With HSE06, we obtain for Na4AgBr5 [R-3m] a computed direct gap Eg^dir of 4.05 eV.
With HSE06, we obtain for Ca(N3)2 [Fddd] a computed direct gap Eg^dir of 4.76 eV.
With HSE06, we obtain for GaO(OH) [Cm] a computed direct gap Eg^dir of 5.32 eV. When GaO(OH) (Pnma) is measured, the band gap is 4.9 eV (nanostructure, UV-vis absorption).
With r2SCAN, we obtain for Mg3Sc2Si3O12 [Pnma] a computed direct gap Eg^dir of 5.41 eV.